## W2MoSi6 (C222, No. 21)
SevenNet-l3i5 (machine-learned potential) results
bulk modulus K: 209 GPa

## Si2CGe (P3m1, No. 156), boron-for-carbon substitution (BC) (site 1 of 2), site fraction 1/8
DFT-PBE results
remark: doubtful
density of states within about 0.4 eV of the Fermi energy: 0.114 states/eV per atom

## baddeleyite-type NbNO (010) surface, 5.0 Å slab
DFT (r2SCAN) results
conduction band minimum below the vacuum level: 2.05 eV

## Mg2SnSiN4 (I-4, No. 82), indium-for-silicon substitution (InSi), site fraction 1/4
DFT-PBEsol results
net spin magnetization integrated over the cell: 1 μ_B
highest spin magnetic moment among all atomic sites: 0.117 μ_B

## ZB GaAs (110) surface, 10.1 Å slab
Tersoff (force field) results
surface energy: 0.92 J/m^2
expt.: surface energy 0.86 J/m² (zinc-blende, (110) face)

## ilmenite ZnSnO3, germanium-for-tin substitution (GeSn), site fraction 1/8
HSE06@PBE results
calculated maximum gap around the Fermi energy: 3.350 eV
calculated occupied-unoccupied gap: 3.350 eV
expt.: undoped ZnSnO3 (R-3): optical gap 3.7 eV (at an unstated temperature, by optical absorption)

## ordered Si0.5Ge0.5O2 (110) surface (C2221, No. 20), 15.0 Å slab
DFT-PBE results
conduction band minimum below the vacuum level: 4.29 eV

## rutile-type ZrO2 (100) surface, 12.3 Å slab
SevenNet-l3i5 (machine-learned potential) results
surface energy: 1.07 J/m^2
expt.: ZrO2 (amorphous): mean surface energy 0.7 J/m² (surface enthalpy, derived from experimental data)

## Si9C8As (Cm, No. 8), near pair
vdW-DF-cx results
remark: doubtful: it includes the strain energy of another functional's geometry
pairwise interaction energy ΔE_int (positive = repulsive): -0.878 eV

## Rh (Fm-3m)
DFT-PBE results
average volume per atom: 14.2 A^3/atom
expt.: volume 13.75 Å³/atom (diffraction)

## MgCdIn4O8 (F-43m, No. 216)
DFT-PBEsol results
θ_D from elastic constants: 387.0 K

## alpha-quartz GeO2
DFT (LDA) results
average volume per atom: 12.9 A^3/atom
expt.: volume 13.54 Å³/atom (298 K, diffraction)

## ordered GaTe0.5Se0.5 (Cm, No. 8), isolated sheet, 4 monolayers
PBE+D3(BJ) results
remark: doubtful
valence band maximum below the vacuum level: 4.89 eV

## NbWS4 (P-6m2)
PBE+D3(BJ) results
unit-cell edge length a: 3.226 Å
cell length c: 12.01 Å

## Ti4InAlC2 (P-6m2), N substituting for C, 1 in 8
DFT-PBEsol results
substitution energy E_sub: -2.25 eV

## Mg2CdZnO4 (Amm2, No. 38)
PBE+D3 results
m_h* (harmonic average over directions): 2.456 m₀

## TiW2 (Fmmm), (001) surface, 13.3 Å film
DFT-PBEsol results
density of states within about 0.2 eV of the Fermi energy: 1.018 states/eV per atom

## WSSe, neutral selenium vacancy (VSe) in a sheet, 36-atom cell, chemical potentials of the pure elements
MACE-MPA-0+D3(BJ) (machine-learned potential) results
defect formation energy: 2.37 eV

## Na2PtH6 (Fm-3m), (110) surface, 7.7 Å film
TPSS results
conduction band minimum below the vacuum level: 2.32 eV

## ZrSeTe (P3m1, No. 156)
vdW-DF-C09 results
average volume per atom: 27.1 A^3/atom

## NiCu6, (001) surface slab, ~8 Å slab cut parallel to {311} of the cubic parent structure, with Au occupying the outermost Cu sites
WC results
density of states within about 0.2 eV of the Fermi energy: 0.403 states/eV per atom

## InBr (Cmcm), (010) surface, 12.1 Å film
DFT-PBE results
conduction band minimum below the vacuum level: 3.07 eV

## RuNiGeSi (P21), (100) surface, 4.7 Å film
DFT-PBEsol results
WF: 4.46 eV

## TiSi (Cmmm), (010) surface, 8.3 Å film
PET-OMat-S (machine-learned potential) results
surface energy: 1.03 J/m^2

## ω-Zr (0001) surface (P6/mmm, No. 191), 5.2 Å slab
DFT-PBEsol results
surface energy: 2.26 J/m^2
expt.: Zr (α (hcp), P63/mmc): mean surface energy 1.9 J/m²

## ordered Hf0.5Zr0.5C (R-3m, No. 166), nitrogen-for-carbon substitution (NC), site fraction 1/14
PET-MAD-S 1.6 (machine-learned potential) results
substitution energy E_sub: -2.35 eV

## InAl5As6 (P-3m1, No. 164), neutral arsenic vacancy (VAs) (site 3 of 3), 36-atom cell, chemical potentials of the pure elements
PET-MAD-S 1.6 (machine-learned potential) results
defect formation energy: 1.63 eV

## tetragonal BaTiO3 (P4mm, No. 99)
PBEsol+U results
calculated E_gap: 2.12 eV
expt.: band gap 3.2 eV

## Ga8Te2Se3S3 (P3m1, No. 156), germanium-for-gallium substitution (GeGa) (site 2 of 8), site fraction 1/24
r2SCAN+D3(BJ) results
remark: doubtful
net spin magnetization integrated over the cell: 0.250 μ_B
highest spin magnetic moment among all atomic sites: 0.031 μ_B

## NbSTe (R3m, No. 160), isolated sheet, 2 monolayers
PBE+D3(BJ) results
mean distance to the closest neighbouring atom: 2.575 Å
thickness between the outermost atoms: 9.676 Å
mean layer spacing: 6.289 Å

## α-ThSi2-type SrSi2 (110) surface, 14.0 Å slab
DFT-PBEsol results
WF: 3.39 eV

## ZrNbO4 (P-4m2, No. 115)
DFT-PBEsol results
remark: doubtful
density of states within about 0.4 eV of the Fermi energy: 0.502 states/eV per atom